{"formula": "orthorhombic Zr₃TlS", "sg": "Cmcm", "xc": "r2SCAN+rVV10", "calculated E_gap [eV]": 0.00}
{"formula": "brookite TiO₂(021) slab", "sg": "Pbca", "observed": "TiO2 (phase not stated): ionisation energy = 7.3 eV", "xc": "r²SCAN", "E_vac − E_VBM [eV]": 7.66}
{"formula": "orthorhombic CaBeO₂", "sg": "P2₁2₁2₁", "xc": "r²SCAN", "bulk modulus B [GPa]": 147}
{"formula": "orthorhombic Y₂Zn₅Si", "sg": "Cmcm", "xc": "r2SCAN+rVV10", "E_f [eV/atom]": -0.52}
{"formula": "trigonal In₂CrTe₄", "sg": "P3̄m1", "xc": "r2SCAN+rVV10, harmonic", "min ω_opt(Γ) (r2SCAN, < 0 if imaginary) [1/cm]": 20, "highest Γ-point phonon frequency without LO-TO splitting (r2SCAN) [1/cm]": 194, "ω_min at cell-doubling q-points (r2SCAN, negative if imaginary) [1/cm]": 11, "r²SCAN minimum phonon frequency (negative if imaginary, otherwise set to 0) [1/cm]": 0, "maximum phonon energy ħω_max (r²SCAN) [1/cm]": 194, "r²SCAN mean phonon frequency [1/cm]": 109}
{"formula": "cubic Au₃TaTe₄", "sg": "P4̄3m", "case": "neutral Au monovacancy (VAu), Au-rich regime", "xc": "r2SCAN+rVV10", "formation energy [eV]": 0.28}
{"formula": "MnSi35C36", "sg": "P3m1", "xc": "r²SCAN", "remark": "the magnetic order is undecided", "maximum atomic magnetic moment μ_max [μB]": 2.67, "saturation magnetic polarisation J_s [T]": 0.05, "Fermi-level spin polarization magnitude [%]": 100, "ferromagnetic stabilization energy relative to the lowest competing magnetic order [meV per magnetic atom]": 0.0}
{"formula": "trigonal YF₃", "sg": "P3̄c1", "observed": "YF3 (Pnma): volume = 11.95 Å³/atom (diffraction)", "xc": "r2SCAN+rVV10", "mean atomic volume [A^3/atom]": 11.3}
{"formula": "orthorhombic Ca₃Pt₂P₃(041) slab", "sg": "Cmcm", "xc": "r²SCAN", "surface energy per unit area [J/m^2]": 0.83}
{"formula": "monoclinic Ag₂CdGeTe₃Se", "sg": "Cm", "xc": "r²SCAN", "E_f [eV/atom]": -0.24}
{"formula": "CePd2Si2", "sg": "I4/mmm", "case": "(103) surface", "xc": "r²SCAN", "workfunction [eV]": 3.84}
{"formula": "tetragonal MgBeSn₂P₄", "sg": "I4̄", "case": "interstitial Al atom (Alᵢ)", "xc": "r2SCAN, against HSE06's band edges", "donor ionization energy [eV]": 0.66, "defect acceptor level above the valence band edge [eV]": 1.38, "deepest defect energy level (above the VBM or below the CBM, whichever is closer) [eV]": 0.74}